Within SevenNet-l3i5+D3(BJ) (machine-learned potential), LaHfNbO<sub>6</sub> (P-31c, trigonal) is found to have a cell volume per atom of 14 Å³/atom. MgZr4Zn (P4/mmm) was studied in SevenNet-l3i5 (machine-learned potential), where its cell volume per atom equals 22 Å³/atom. Ti<sub>3</sub>Ta<sub>2</sub>NbC<sub>6</sub> (P-3m1, trigonal) was studied in DFT-r2SCAN, where its DOS within ~0.4 eV of E<sub>F</sub> equals 0.285 states/eV per atom. Within DFT (LDA), Sr2InNbO6 (Fm-3m) (remark: doubtful: it includes the strain energy of another functional's geometry) is found to have a formation energy from the elements of -2.9 eV/atom. Within DFT-PBEsol, MgSbO<sub>3</sub> (R-3, rhombohedral) (remark: doubtful: two programs disagree under PBEsol) is found to have a static dielectric constant ε<sub>0</sub> of 28. YbCo<sub>2</sub> (I4<sub>1</sub>/amd, tetragonal) was studied in MACE-MPA-0 (machine-learned potential), where its cell volume per atom equals 15 Å³/atom. Experiment gives YbCo2 (Fd-3m) a volume of 15.04 Å³/atom (diffraction). Within DFT-HSE06, Cu2ZnSiS4 (Pmn21) (-0.75% biaxial strain in the (001) plane) is found to have a calculated lowest direct bandgap of 2.736 eV. In experiments on unstrained Cu2ZnSiS4 (wurtz-stannite, Pmn21), the smallest direct gap is 3.32 eV (300 K). Zn5In2S8 (I-4m2) was studied in PET-OMat-S (machine-learned potential), where its softest optical mode frequency at q = 0 (negative if unstable) equals 50.43 cm-1, its directionally averaged lattice thermal conductivity κ<sub>L</sub> at 300 K equals 8.404 W/(m·K), its basal-plane (⊥ c) lattice thermal conductivity at T = 300 K equals 8.275 W/(m·K), its phonon thermal conductivity along the c-axis at 300 K equals 8.663 W/(m·K) and its lattice thermal conductivity (κ<sub>xx</sub> + κ<sub>yy</sub> + κ<sub>zz</sub>)/3 at 300 K with one isotope per element equals 8.553 W/(m·K).